DFT results

r2SCAN run on CsVWO6 [Ima2] finished: D_calc = 5.80 g/cm³, formation energy ΔEcp relative to the most competing phases = -1 meV/atom, atomisation energy per atom = 5.83 eV per atom
optB86b-vdW run on Y3C [Immm] finished: calculated band gap Eg = 0.00 eV
r2SCAN run on CeNiPb [Pnma] finished: rigidity modulus = 27 GPa, modulus of elasticity = 71 GPa
r²SCAN+U run on SrCaCrNbO6 [Pc] finished: site magnetic moment (max.) = 2.38 Bohr magnetons, net magnetization = 0.00 T, energy of the lowest non-ferromagnetic order relative to the ferromagnetic state = -17 meV per magnetic atom
r2SCAN run on (211)-oriented pyrochlore Pt2In2O7 surface (remark: may be polar) finished: γ_surf = 2.11 J m-2
r2SCAN run on Ti5N4 [I4/m], neutral N vacancy finished: total magnetic moment change ΔM upon vacancy formation = 0.40 Bohr magnetons
r²SCAN+rVV10 run on CuCrAs2S6 [C2] finished: volume per atom = 20.0 Å^3/atom
r2SCAN run on NdThPd6 [P4/mmm] finished: volume per atom = 18.2 Å^3/atom
r2SCAN run on Sc2NiP [Amm2] finished: rigidity modulus = 71 GPa, modulus of elasticity = 178 GPa
r2SCAN run on Ta3O8 [Pmma] (remark: the magnetic order is undecided) finished: net magnetic moment μ = 0.09 Bohr magnetons per atom
HSE06 run on Sn2MoO6 [P42/mnm] finished: enthalpy of formation = -1.72 eV per atom
r²SCAN+rVV10 run on Hg7Cd8IrSe8S8 [P1] finished: site magnetic moment (max.) = 1.24 Bohr magnetons, net magnetization = 0.00 T, magnitude of the spin polarisation P at the Fermi energy = 0.00 %, energy of the lowest non-ferromagnetic order relative to the ferromagnetic state = -31 meV per magnetic atom
r2SCAN run on CsGaTe2 [C2/c], (100) surface finished: r2SCAN energy change on adsorption of CH4 without dissociation = -0.11 eV
r2SCAN run on Sc4RuCu3 [P4/mmm] (remark: 56% if the elements aren't told apart) finished: relative area of the most exposed facet family in the Wulff construction = 36 %
RPA, on RPBE's structures run on (001)-oriented Cu3Be surface [P4/mmm], sites: 1 finished: RPA adsorption energy of H = -0.15 eV
r²SCAN+U run on BiMnVO5 [P-1] finished: volume per atom = 14.1 Å^3/atom
evGW0 run on K4Sn2Si3O12 [R-3c] finished: calculated band gap Eg = 6.51 eV
r²SCAN+rVV10 run on Ag8Cd4SnSi3Te8Se8 [C2] finished: B0 = 45 GPa
r2SCAN run on Y2GeO2 [I4/mmm], (100) surface finished: γ_surf = 0.71 J m-2
r2SCAN run on Ti3N2 [R-3c] finished: difference in adsorption energy (Cl minus OH) at the r2SCAN level = -0.318 eV
r2SCAN run on antiperovskite Co3ZnC finished: enthalpy of formation = 0.11 eV per atom
r2SCAN run on (0001)-oriented Li2CeP2 surface [P-3m1] finished: ionization energy = 3.85 eV
HSE06 run on kesterite AgCuZnSnSe4 finished: calculated band gap Eg = 0.79 eV [lab value: AgCuZnSnSe4 (alloy, I-4): band gap = 1.12 eV (film)]
r2SCAN run on Sn3SiO5 [P21] finished: D_calc = 5.40 g/cm³, formation energy ΔEcp relative to the most competing phases = 91 meV/atom, atomisation energy per atom = 5.03 eV per atom
r2SCAN run on ordered Hf0.125Zr0.875 [Immm] finished: enthalpy of formation = 0.03 eV per atom
r2SCAN run on ScAgZn4 [F-43m] finished: enthalpy of formation = -0.19 eV per atom
r2SCAN run on Co24OS32 [Cm], non-spin-polarized finished: D_calc = 5.10 g/cm³, atomisation energy per atom = 4.15 eV per atom, total density of states (TDOS) at EF = 0.639 per eV per atom
HSE06 run on Al2Se3 [Cc] finished: calculated band gap Eg = 3.04 eV [lab value: band gap = 3.1 eV (α, monoclinic)]
r²SCAN+rVV10 run on KAlTe2 [C2/c] finished: D_calc = 3.79 g/cm³, formation energy ΔEcp relative to the most competing phases = 10 meV/atom, atomisation energy per atom = 3.36 eV per atom
HSE06 run on PtSnS [P213] finished: calculated minimum direct band gap = 1.48 eV, D_calc = 9.97 g/cm³, formation energy ΔEcp relative to the most competing phases = -83 meV/atom [lab value: PtSnS (orthorhombic): density = 10.06 g/cm³ (X-ray density)]
r²SCAN+rVV10 run on (012)-oriented Cs2AgNbTe4 surface [Fddd] finished: γ_surf = 0.23 J m-2
HSE06 run on antifluorite Sr2Si finished: calculated minimum direct band gap = 0.77 eV, calculated band gap in the presence of spin-orbit coupling = 0.74 eV